Computed values

Li2AgAsS4 [I-4] was studied in HSE06, where its theoretical band gap equals 2.67 eV.
Within HSE06, BeAlO(PO4) [Pnma] is found to have a Young's modulus in HSE06 of 256 GPa, a shear modulus in HSE06 of 103 GPa, a bulk modulus in HSE06 of 161 GPa and a Young's modulus over density of 79.2 GPa cm³/g.
Within r2SCAN, K4Mg2OsTaO6F6 [P4/mmm] is found to have an energy of formation of -2.87 eV per atom.
a (210)-oriented NaHgBi surface [Pnma] was studied in r²SCAN+rVV10, where its surface energy equals 0.39 J/m².
Within PBEsol, a (110)-oriented κ-Fe3AlC surface is found to have a work function of 4.54 eV.
Fe2VO5 [C2/c] (transition: Néel) was studied in HSE06 fit to orders, Monte Carlo, where its Néel temperature by the fit to orders in HSE06 equals 279 K.
Within r2SCAN, V3Pd5Cu [Imm2] is found to have a bulk modulus of 171 GPa.
MgMn3Ni4 [P4/mmm] was studied in r2SCAN, where its bulk modulus equals 135 GPa.
Pr2IrPt3 [R-3m] was studied in linear response in r²SCAN, where its electron-phonon coupling λ in r2SCAN equals 0.68.
Within r2SCAN, Ti2CuSn [I4/mmm] is found to have a largest atomic moment of 0.99 μB, a magnetisation of 0.00 T, a size of the spin polarisation at Fermi level of 0.00 % and a lead of parallel spins over the best other order of -51 meV per magnetic atom.
a (10-2)-oriented Ca2TiVN4 surface [P2_1/m] was studied in r2SCAN, where its work function equals 2.27 eV.
Within r²SCAN+rVV10, Pt3P7 [Pca2_1] is found to have a net moment of 0.00 μB per atom.
In experiments on MnFe2O4 (jacobsite, Fd-3m), the saturation magnetisation is 0.503 T. In experiments on MnFe2O4 (spinel, Fd-3m), the ordered moment is 4.6 μB (for Mn, 4.2 K, tetrahedral A site, neutron diffraction). Within r²SCAN+U, MnFe2O4 (manganese ferrite) [Pm] is found to have a largest atomic moment of 4.16 μB, a magnetisation of 0.75 T and a lead of parallel spins over the best other order of -189 meV per magnetic atom.
Within r²SCAN+rVV10, MgTiCl4 [P2/c] is found to have a net moment of 0.00 μB per atom.
Co2Sb2O5 [Pbam] was studied in r²SCAN+U+rVV10, where its energy of formation equals -1.31 eV per atom.
TiRuS3 [R3c] was studied in r²SCAN+rVV10, where its energy of formation equals -1.12 eV per atom.
Sr2AgHgSnSb [P3m1] was studied in r²SCAN+rVV10, where its density equals 6.93 g/cm³, its energy above competing phases equals 11 meV/atom, its cohesive energy equals 3.10 eV/atom and its states at Fermi level equals 0.04 per eV per atom.
Mn3F8 [Cmmm] was studied in r²SCAN+U, where its shear modulus equals 27 GPa and its Young's modulus equals 74 GPa.
Within r²SCAN+U, La2Ti2O3Te2 [I4/mmm] is found to have a theoretical band gap of 0.26 eV.
In experiments on HgAl2Se4 (spinel, Fd-3m), the density is 6.06 g/cm³ (metastable high-pressure phase, X-ray density). defect chalcopyrite HgAl2Se4 was studied in r2SCAN, where its density equals 5.19 g/cm³, its energy above competing phases equals -36 meV/atom and its cohesive energy equals 3.37 eV/atom.
Within r²SCAN+U, CuOs2O6 [Immm] is found to have a shear modulus of 107 GPa and a Young's modulus of 275 GPa.
Within r2SCAN, CaZrSe3 (calcium zirconium selenide) [R-3] is found to have a volume of 27.4 Å³ per atom.
Experiment gives Bi2O3 (P-421c) a volume of 16.88 Å³/atom (diffraction). Within r²SCAN+rVV10, Bi2O3 (bismuth(III) oxide) [P-42_1c] is found to have a volume of 16.7 Å³ per atom.
Within r²SCAN+rVV10, Zn3O2S [P61] is found to have a density of 5.20 g/cm³, an energy above competing phases of 71 meV/atom and a cohesive energy of 3.67 eV/atom.
Within PBEsol+DMFT at 600 K, paramagnetic, CrNb8VO7 [P4/mmm] (double counting: following, bands: pbesol, kelvin: 600) is found to have a paramagnet's gap by DMFT of 0.0 eV, a mass enhancement by DMFT of 1.22, an electronic heat capacity coefficient γ by DMFT, per formula unit of 26.7 mJ/(mol K²), a lasting local moment by DMFT of 0.35 μB and an instantaneous local moment by DMFT of 1.99 μB.
Within r2SCAN, Ge3WN6 [P3m1] is found to have a density of 6.82 g/cm³, an energy above competing phases of 5 meV/atom and a cohesive energy of 5.08 eV/atom.
Within r2SCAN, NiPd3Cu2 [P-3m1] is found to have a volume of 13.2 Å³ per atom.
Within the RPA on formation and cohesion (on r²SCAN's orbitals), La4As3 [I-43d] (remark: from grey As) is found to have a formation energy by the RPA of -1.40 eV per atom.
Sc2Ti3IrO12 [P2/c] was studied in r²SCAN+U, where its bulk modulus equals 209 GPa.
SrTi3Ag5 [Cmcm] was studied in r2SCAN, where its theoretical band gap equals 0.00 eV.
Within r2SCAN, Fe3Pd2Pt [Cmmm] is found to have a density of 11.57 g/cm³, an energy above competing phases of 9 meV/atom, a cohesive energy of 4.84 eV/atom and a states at Fermi level of 0.60 per eV per atom.
Within r²SCAN+rVV10, YbCd7Al4As4S8 [R3m] is found to have a density of 4.60 g/cm³, an energy above competing phases of 46 meV/atom and a cohesive energy of 3.48 eV/atom.